Calculated properties

Compound, Space group, Case, Theory, Volume [Å³ per atom], measured
HfCrGa4, Pmmm, -, PET-OMat-S (machine-learned potential), 16.7, -
ordered HgSe₀.₅Te₀.₅, R3m, -, Stillinger-Weber (force field), 30.8, -
hexagonal tungstic oxide, P6/mmm, -, MACE-MPA-0 (machine-learned potential), 15.7, volume 14.99 Å³/atom (diffraction)
Sr₂InNbO₆, P4/mmm, -, DFT (r2SCAN), 13.8, Sr2InNbO6 (P21/c): volume 13.36 Å³/atom (diffraction)
HgCdSb, F4̄3m, -, DFT (LDA), 25.9, -
BaHfSi₃O₉, P6̄c2, +1.6% biaxial strain in the (0001) plane, DFT-PBEsol, 14.4, unstrained BaHfSi3O9 (P-6c2): volume 14.20 Å³/atom (diffraction)
TiAl, P4/nmm, -, DFT (r2SCAN), 16.3, -
Ni₂CuSn, F4̄3m, -, MACE-MPA-0 (machine-learned potential), 13.4, Ni2CuSn (Fm-3m): volume 13.05 Å³/atom (diffraction)
Ga₄ScAlN₆, Cm, -2.4% uniaxial strain along [001], DFT-PBE, 11.9, -
gallium monophosphide, -, -2% biaxial strain in the (001) plane, PBEsol+D3(BJ), 19.7, unstrained GaP (F-43m): volume 20.24 Å³/atom (diffraction)
silicon(IV) oxide, P6₂22, +3% uniaxial strain along [0001], DFT (r2SCAN), 13.7, unstrained SiO2 (P6222): volume 13.23 Å³/atom (diffraction)
Nb, Im-3m, -, DFT-PBEsol, 17.4, volume 17.98 Å³/atom (diffraction)